We ran sX-LDA on a (100)-oriented surface of RbNaS in P4/nmm, #129 (slab thickness = 9.3 Å) and found that its calculated smallest direct gap is 2.387 eV.
We ran HSE06 hybrid DFT on a slab model of the (001) surface of NaSbS2 (around 11 angstroms thick, outermost sodium swapped out for lithium) and found that its calculated smallest direct gap is 0.982 eV.
We ran GW (G0W0@r2SCAN) on the (001) surface of alpha-cristobalite SiO2 in P41212 (8.8 Å film) and found that its calculated smallest direct gap is 7.786 eV. When bulk SiO2 (P42/mnm) is measured, the optical gap is 8.75 eV (single crystal, 290 K, optical absorption threshold).
When an ultrathin sheet of ordered PtS0.5Se1.5 in P21/m, #11 (thickness 1 layer) is calculated with HSE06+D3(BJ), the calculated smallest direct gap is 2.164 eV.
We ran r2SCAN meta-GGA on a (11-20)-oriented surface of Mg2Pb3S3Se2 in R3m, #160 (slab thickness = 6.0 Å) and found that its calculated smallest direct gap is 0.604 eV.
We ran HISS on a (11-20)-oriented surface of Y4SnC2Bi in P-6m2, #187 (slab thickness = 3.6 Å) (remark: doubtful) and found that its calculated smallest direct gap is 0.677 eV.
We ran HSE06 hybrid DFT on Sr4PbS5 in I4/mmm, #139 and found that its calculated smallest direct gap is 1.977 eV.
We ran HISS+SOC on a (110)-oriented surface of RhSbO4 in I41md, #109 (slab thickness = 11.6 Å) and found that its calculated smallest direct gap is 3.337 eV.
When a (100)-oriented surface of BaCaZnBi2 in Cmc21, #36 (slab thickness = 4.8 Å) is calculated with HSE06 hybrid DFT, the calculated smallest direct gap is 1.241 eV.
When the (110) surface of Fr2NaInF6 in Fm-3m (6.4 Å film) is calculated with HISS, the calculated smallest direct gap is 7.757 eV.
We ran WC on a (11-20)-oriented surface of ScSH in P-6m2, #187 (slab thickness = 8.7 Å) and found that its calculated smallest direct gap is 1.456 eV.
When the (001) surface of BiGaO3 in Pnma (10.8 Å film) is calculated with N12-SX (remark: doubtful: the cells may differ in a second way, such as a distortion that only some of them made, so their differences needn't come from the stated change), the calculated smallest direct gap is 3.749 eV.